formula  symmetry  case  method  remark  result  expt.
Cu$_2$SrSnSe$_4$  I-42m  -  PET-MAD-S 1.6 (machine-learned potential)  without LO-TO splitting  highest phonon wavenumber at q = 0 (without LO–TO splitting) 239 cm⁻¹  -
Ta5VRhNi  P1  P1 order with 58% unlike pairs  optPBE-vdW  doubtful: it includes the strain energy of another functional's geometry  energy relative to the ordered Pmm2 structure 3.640 meV atom⁻¹  -
Ga$_2$AlAsN$_2$  C222$_1$  -  r2SCAN meta-GGA  -  density ρ 5.221 g/cc; average distance from each atom to its closest neighbor 2.034 angstrom; unit-cell parameter a 4.885 angstrom; unit-cell parameter b 14.29 angstrom; c-axis lattice parameter 4.907 angstrom; mean N-site bond distance (CN = 4) 1.999 angstrom  -
BeMg$_3$S$_2$Se$_2$  R3m  -0.75% biaxial strain in the (10-10) plane  HSE06 hybrid DFT  -  conduction-band effective mass 0.26 mₑ  -
Fe$_2$Pd$_3$Ni$_3$  Pm  -0.75% biaxial strain in the (001) plane  LAK  -  D(E) averaged from about 0.2 eV below to about 0.2 eV above E$_F$ 0.642 states/eV per atom; spin polarization ratio near the Fermi energy -62.60 %; largest local spin magnetic moment μ$_{spin}$ 3.060 Bohr magnetons  -
V$_2$CoMg  F-43m  -  BEEF-vdW  -  Debye temperature from elastic constants 419.9 K  -
ZnAu$_5$P  P4/mmm  -  PET-OMat-S (machine-learned potential)  -  isotropic shear modulus μ (Hill approximation) 15.32 GPa; polycrystalline Young's modulus (Hill) 43.92 GPa; elastic stiffness c11 137.8 GPa; elastic stiffness c12 90.76 GPa; elastic stiffness c13 102.7 GPa; elastic stiffness c33 124.1 GPa  -
TaAl6  C2/m  -  DFT (PBEsol)  without LO-TO splitting  highest phonon wavenumber at q = 0 (without LO–TO splitting) 332 cm⁻¹  -
TiAl3-type Pd$_3$In  I4/mmm  +3.6% shear strain between [100] and [001]  DFT (PBEsol)  -  reflectance R at λ = 589 nm 62.98 %; refractive index at 589 nm 2.431; imaginary part of the refractive index at 589 nm 3.807; imaginary part of the refractive index at 193 nm 1.451  -
LaCoSb  I4$_1$md  -  OFR2  -  calculated electronic band gap 0.00 eV  -
USb$_2$  P4/nmm  -  MACE-MPA-0 (machine-learned potential)  not the ground state  elastic stiffness c44 18.95 GPa; polycrystalline Poisson's ratio ν (Hill average) 0.321; aggregate compressional wave velocity V$_P$ 3.444 km s⁻¹; shear sound speed (polycrystalline) 1.768 km s⁻¹; Debye temperature from elastic constants 196.9 K  -
Zr6RuRh  I4/mmm  -2.4% biaxial strain in the (001) plane  DFT (PBEsol)  -  cell volume per atom 19.1 Å^3/atom  -
Y$_2$Pt$_4$ZnGa$_3$  P-4m2  -  SCAN  -  D(E) averaged from about 0.2 eV below to about 0.2 eV above E$_F$ 0.391 states/eV per atom  -
MgLi$_2$SnSe$_4$  I-4  -  PET-MAD-S 1.6 (machine-learned potential)  -  elastic stiffness c44 22.40 GPa; polycrystalline Poisson's ratio ν (Hill average) 0.301; aggregate compressional wave velocity V$_P$ 3.706 km s⁻¹; shear sound speed (polycrystalline) 1.978 km s⁻¹; Debye temperature from elastic constants 222.6 K  -
Sc2Mn4SiGeC2  Amm2  +4.5% shear strain between [100] and [001]  r2SCAN+rVV10  -  D(E) averaged from about 0.2 eV below to about 0.2 eV above E$_F$ 0.413 states/eV per atom; spin polarization ratio near the Fermi energy -13.03 %; largest local spin magnetic moment μ$_{spin}$ 1.902 Bohr magnetons  -
V6WRu  P4/mmm  -  HSE06 hybrid DFT  doubtful: it includes the strain energy of another functional's geometry  formation energy from the elements -0.25 eV/atom  -
Al$_3$Ga$_3$S$_6$TeSe$_2$  Cm  +3% biaxial strain in the (001) plane  r2SCAN meta-GGA  -  cell volume per atom 24.5 Å^3/atom  -
ScTaPt4Ga2  P-6m2  on the lattice of ScTaNi4Ga2  DFT-LDA  -  D(E) averaged from about 0.2 eV below to about 0.2 eV above E$_F$ 0.377 states/eV per atom  -
MgLa$_2$NiIn  P4/mmm  +3% shear strain between [110] and [001]  HSE06 hybrid DFT  -  calculated electronic band gap 0.00 eV  -
W6Cu7  R-3m  -  HSE06 hybrid DFT  -  D(E) averaged from about 0.4 eV below to about 0.4 eV above E$_F$ 0.481 states/eV per atom  -
Li$_2$CdSi  F-43m  -  r2SCAN meta-GGA  -  conduction-band effective mass 0.40 mₑ  -
FeAg$_3$F$_7$  Cmmm  -  r2SCAN meta-GGA  -  D(E) averaged from about 0.4 eV below to about 0.4 eV above E$_F$ 0.360 states/eV per atom; spin polarization ratio near the Fermi energy 55.41 %; largest local spin magnetic moment μ$_{spin}$ 4.246 Bohr magnetons  -
Ti$_3$NiS$_6$  R-3  -  DFT (PBEsol)  -  formation energy from the elements -1.31 eV/atom  -
FeCo$_3$Pd  P2$_1$/m  -  r2SCAN meta-GGA  -  mean Pd-site bond distance (CN = 12) 2.623 angstrom  -
open-framework Si (Si24)  -  -  r2SCANh  -  calculated smallest direct gap 1.219 eV  smallest direct gap 1.51 eV (single crystal, optical absorption)
CsMoSeO$_6$  P312  -  PBEsol+DMFT  -  largest screened d-shell local moment in the paramagnetic phase 0.218 Bohr magnetons; largest instantaneous d-shell magnetic moment 1.584 Bohr magnetons; m*/m$_{band}$ 1.245  -
CrTi$_2$NbN$_4$  Cm  spins 120° spiral  DFT (PBEsol)  -  magnetic moment per atom 0.00 μB/atom  -
CrSi  P2$_1$/c  -1% uniaxial strain along [100]  r2SCAN meta-GGA  -  longest Si bond length in the first coordination shell 2.977 angstrom; average strain perpendicular to the loading direction 0.292 %  -
ZnHgV$_2$O$_7$  C2  C2 order with 100% unlike pairs  MS2  -  calculated electronic band gap 2.26 eV  -
C$_{10}$H$_6$S$_2$  P-1  on the lattice of C10H6Se2  rVV10  doubtful  directionally averaged hole effective mass (harmonic mean) 3.189 mₑ  -
LiIO3  P63  +1% uniaxial strain along [0001]  HSE06@PBE  -  calculated smallest direct gap 4.934 eV  -
Ti$_3$NbAl$_2$  P4/mmm  -  PET-OMat-S (machine-learned potential)  without LO-TO splitting  highest phonon wavenumber at q = 0 (without LO–TO splitting) 305 cm⁻¹  -